beta-InSe [P6_3/mmc], under uniaxial strain of +1% in the [1-100] direction by DD-r2SCANH => calculated energy band gap 1.56 eV [measured: unstrained InSe (P63/mmc): band gap 1.28 eV]
zircon-type HfSiO4, pressure: 15 GPa by PBEsol => atomic volume 10.1 Å3/atom [measured: HfSiO4 (I41/amd) at ambient pressure: volume 10.73 Å³/atom (diffraction)]
ZrMoS3Te [P3m1] by r2SCAN+rVV10+SOC => DOS within ~0.2 eV of EF 0.451 states/eV per atom
CaFeS2O8 [C2/m] by B3LYP => wavenumber of the lowest-lying optical phonon at the Brillouin zone centre (negative if imaginary) 63.77 cm⁻¹
TiMoSSe3 [P3m1], +1.6% biaxial strain in the (0001) plane by vdW-DF3-opt2 => DOS within ~0.2 eV of EF 0.395 states/eV per atom, elastic strain energy 6.101 meV atom⁻¹, mean in-plane normal stress in the tension-positive convention 2.940 GPa
Ta7Ir [I4/mmm] by HSE03 => atomic volume 17.3 Å3/atom
Na2PbZnF6 [Fm-3m] by LAK => calculated smallest direct gap 4.381 eV
ZrSn2Se6 [C2/m] by r2SCAN+rVV10 => heat of formation -0.78 eV per atom
WTi2MoC4 [R3m] by MACE-MPA-0 (machine-learned potential) => atomic volume 10.3 Å3/atom
MgV2O6 [C2/m] by PET-OMat-S (machine-learned potential) => atomic volume 13.8 Å3/atom [measured: volume 11.28 Å³/atom (diffraction)]
Tl2MnSnS4 [I-42m] by r2SCANh => net spin moment 0.00 μ_B/atom
CsMg4Bi3 [P4/mmm] by AM05 => heat of formation -0.37 eV per atom
ordered Ru2Ge0.5Si0.5 [P4/mmm] by HSE06 => wavenumber of the lowest-lying optical phonon at the Brillouin zone centre (negative if imaginary) 102.9 cm⁻¹
GaAl3N4 [P3m1], at 10 GPa by PET-OMat-S (machine-learned potential) => Tr(κL)/3 at 300 K 169.3 W/m·K, lattice thermal conductivity perpendicular to the c axis at 300 K 209.8 W/m·K, c-axis phonon thermal conductivity κph at T = 300 K 88.56 W/m·K, average lattice thermal conductivity of the isotopically pure crystal at 300 K 177.6 W/m·K
Ir2Rh2Cu [Cm], pressure: 20 GPa by PBEsol => DOS within ~0.2 eV of EF 0.894 states/eV per atom
LaIrH6 [R-3m], ε_biax = +1.2% in the (11-20) plane by HSE06 => calculated smallest direct gap 4.048 eV